guanajuatite (Bi2Se3): calculated and measured properties

Volume
- calculated, PET-OMAD-S+D3(BJ) (machine-learned potential): 25.8 Å³/atom
- calculated, r2SCAN meta-GGA: 29.71 Å³/atom
- calculated, r2SCAN+rVV10: 28.45 Å³/atom
- calculated, PBE+D3(BJ): 27.46 Å³/atom
- calculated, PET-OMat-S+D3(BJ) (machine-learned potential): 27.31 Å³/atom
- calculated, PET-OMat-S (machine-learned potential): 30.3 Å³/atom
- calculated, r2SCAN+D3: 28.44 Å³/atom
- calculated, optB88-vdW: 29.11 Å³/atom
- calculated, vdW-DF-cx: 27.51 Å³/atom
- calculated, DFT (PBE): 30.47 Å³/atom
- calculated, HSE06 hybrid DFT: 29.93 Å³/atom
- calculated, DFT (PBEsol): 27.43 Å³/atom
- calculated, r2SCAN+D4: 28.76 Å³/atom
- calculated, BEEF-vdW: 31.26 Å³/atom
- lab: 28.11 Å³/atom (diffraction)

Highest zone-center phonon (calculated without LO-TO splitting)
- calculated, r2SCAN+rVV10: 193 cm⁻¹
- lab: 170 cm⁻¹ (orthorhombic Pnma (guanajuatite), 10 K, Raman spectroscopy)